crystal  space group  case  measured  functional  remark  result
AsCdISr  R3̄m, #166  two-dimensional (2D) nanosheet, 1 layer thick  -  rVV10  -  ΔH_f -1.1 eV/atom
Sn3SeTe2  P-3m1  (11-20) surface, 6.5 Å film  -  revTPSS  doubtful: it includes the strain energy of another functional's geometry  surface energy 0.5 J m-2
(100) CGeSi surface  I4̄m2, #119  slab thickness = 10.0 Å  -  DFT (PBEsol)  -  surface energy 1.2 J m-2
TiAl5  Cmmm  neutral H interstitial, 36-atom cell  -  DFT (PBEsol)  -  N(E) within ~0.4 eV of E_F 0.560 states/eV per atom
Ag₂Cl₆InNa  R3, #146  lead atom occupying an indium lattice site, 1 of 4 replaced  -  DFT (r2SCAN)  -  cell parameter a 6.797 Å; lattice parameter c 18.60 Å; avg. dopant–NN distance (6 neighbors) 2.878 Å; per-atom volume change ΔV/V_0 2.106 %
Ge₃SSn₂Te₄  Cm, #8  -  -  PET-MAD-S 1.6 (machine-learned potential)  -  ΔH_f -0.1 eV/atom
BaMgF4  Cmcm  -  BaMgF4 (Cmc21): optical gap = 9.5 eV (absorption onset from transmission and excitation spectra)  DFT (r2SCAN)  -  calculated width of the largest electronic gap close to E_F 8.159 eV; calculated HOMO-LUMO gap 8.159 eV
HfS₆Sn₂Zr  Pmc2₁, #26  -  -  DFT (r2SCAN)  -  mean interatomic distance between hafnium and its 6 nearest neighbouring atoms 2.549 Å